Calculated properties

In2Al2AsSb3 (space group No. 115) was studied in PBEsol+D3(BJ) (remark: doubtful: it includes the strain energy of another functional's geometry), where its E_form equals -0.03 eV atom⁻¹.
Within HSE06, calcium nitride (space group No. 164) (+1.2% biaxial strain in the (10-10) plane) is found to have a lowest Γ-point phonon frequency excluding acoustic modes (imaginary reported as negative) of 121.5 cm-1.
ScTaO4 (space group C2/m) was studied in r2SCAN, where its E_form equals -3.46 eV atom⁻¹.
Within r2SCAN, the thallium potassium mercury telluride TlKHgTe (space group No. 216) (remark: without LO-TO splitting) is found to have a highest-frequency Γ mode without LO–TO splitting of 115 cm-1.
InAl4P3As2 (space group Imm2) (-3.6% biaxial strain in the (001) plane) was studied in PBEsol, where its lowest Γ-point phonon frequency excluding acoustic modes (imaginary reported as negative) equals 56.38 cm-1.
Within SevenNet-l3i5 (machine-learned potential), intermetallic TaVTi4Ga2 (space group No. 139) (-1% biaxial strain in the (001) plane) (remark: doubtful: it relaxed to a cell whose proportions differ from the given one's by over 8%) is found to have a lowest Γ-point phonon frequency excluding acoustic modes (imaginary reported as negative) of -38.72 cm-1.
the lithium iron titanium oxide LiFeTi2O6 (space group No. 146) was studied in MACE-MPA-0 (machine-learned potential) (remark: not the ground state), where its Voigt–Reuss–Hill shear modulus equals 61.50 GPa, its polycrystalline Young's modulus (Hill) equals 160.2 GPa, its elastic tensor component C11 equals 247.0 GPa, its elastic tensor component C12 equals 106.2 GPa, its elastic tensor component C13 equals 69.06 GPa and its elastic tensor component C33 equals 236.0 GPa.
As measured, unstrained VB (Cmcm) has a volume of 9.16 Å³/atom (295 K, diffraction). Within HSE06, CrB-type vanadium monoboride (-2.4% uniaxial strain along [010]) is found to have an atomic volume of 8.7 Å^3/atom.
intermetallic Co6CuRuAl4 (space group No. 107) was studied in r2SCAN (remark: doubtful: it relaxed to a cell whose proportions differ from the given one's by over 8%), where its near-Fermi-level density of states (DOS, window half-width ≈ 0.4 eV) equals 0.700 states/eV per atom, its spin polarisation of the electronic states near the Fermi level equals -49.59 %, its Voigt–Reuss–Hill shear modulus equals 72.38 GPa, its polycrystalline Young's modulus (Hill) equals 188.2 GPa, its highest Γ-point phonon frequency of the simulation cell equals 357.9 cm-1 and its largest on-site spin moment equals 1.712 Bohr magnetons.
SnGe2Si2 (space group No. 44) was studied in PBEsol, where its atomic volume equals 23.7 Å^3/atom.
the calcium aluminum selenide Ca2Al2Se5 (space group No. 164) was studied in LDA, where its calculated bandgap energy equals 0.60 eV.
Pt2Mo-type VNi2 (space group No. 71) (+2% uniaxial strain along [001]) was studied in MEAM (force field) (remark: doubtful: it relaxed to a cell whose proportions differ from the given one's by over 8%), where its energy relative to the unstrained structure equals 3.644 meV atom⁻¹ and its uniaxial stress σ (positive in tension) equals 4.772 GPa.
zinc metastannate (space group No. 38) was studied in HSE06, where its conduction-band effective mass equals 0.29 m_0.
Within PET-MAD-S 1.6 (machine-learned potential), Ga5P4Sb (space group No. 44) is found to have a Voigt–Reuss–Hill shear modulus of 44.75 GPa, a polycrystalline Young's modulus (Hill) of 110.9 GPa, a νH of 0.239, a calculated Vickers hardness (empirical relation) of 6.758 GPa, a longitudinal sound velocity vl (polycrystalline) of 5.360 km/s and a vt (polycrystal) of 3.138 km/s.
Within PBEsol, BaLa2Ga3 (space group P4/mmm) (on the lattice of CaLa2Ga3) is found to have a calculated bandgap energy of 0.00 eV.
Within PBEsol, the cesium lutetium indium fluoride CsLuInF7 (space group No. 38) is found to have a lowest Γ-point phonon frequency excluding acoustic modes (imaginary reported as negative) of 52.15 cm-1, a mean electronic dielectric constant ε∞ of 2.448 and a long-wavelength refractive index n∞ averaged over polarisation directions of 1.565.
Within r2SCAN, the magnesium beryllium telluride MgBe2Te3 (space group No. 9) (remark: without LO-TO splitting) is found to have a highest-frequency Γ mode without LO–TO splitting of 455 cm-1.
Within SevenNet-l3i5+D3(BJ) (machine-learned potential), Al2NP (space group No. 26) (-3% uniaxial strain along [010]) is found to have an energy relative to the unstrained structure of 4.205 meV atom⁻¹ and a uniaxial stress σ (positive in tension) of -3.164 GPa.
Within HSE12, the lutetium gold oxide Lu3AuO6 (space group No. 2) (on the lattice of Lu3CuO6) (remark: without LO-TO splitting) is found to have a highest-frequency Γ mode without LO–TO splitting of 741 cm-1.
Sc2Ge (space group P63/mmc) was studied in PBEsol, where its E_form equals -0.68 eV atom⁻¹.
Within HSE06, KAg2SbSe4 (space group No. 121) (-0.5% biaxial strain in the (100) plane) is found to have a calculated bandgap energy of 1.07 eV.
Within HSE06, Mg2Cd3STe4 (space group R3m) is found to have a calculated bandgap energy of 1.76 eV.
In the lab, unstrained AlN (hexagonal, P63mc) shows a density of 3.2 g/cm³. Within r2SCAN, aluminum nitride (space group No. 216) (-3% biaxial strain in the (001) plane) is found to have a mass per unit volume of 3.375 g cm⁻³, an average nearest-neighbor distance of 1.873 Å, a shortest Al–X distance (X in the first shell) of 1.873 Å, a longest Al–neighbour distance in the first coordination sphere of 1.873 Å and an out-of-plane strain normal to (001) of 2.948 %.
B4CO4 (space group No. 82) (at 10 GPa) was studied in PBEsol, where its atomic volume equals 6.4 Å^3/atom.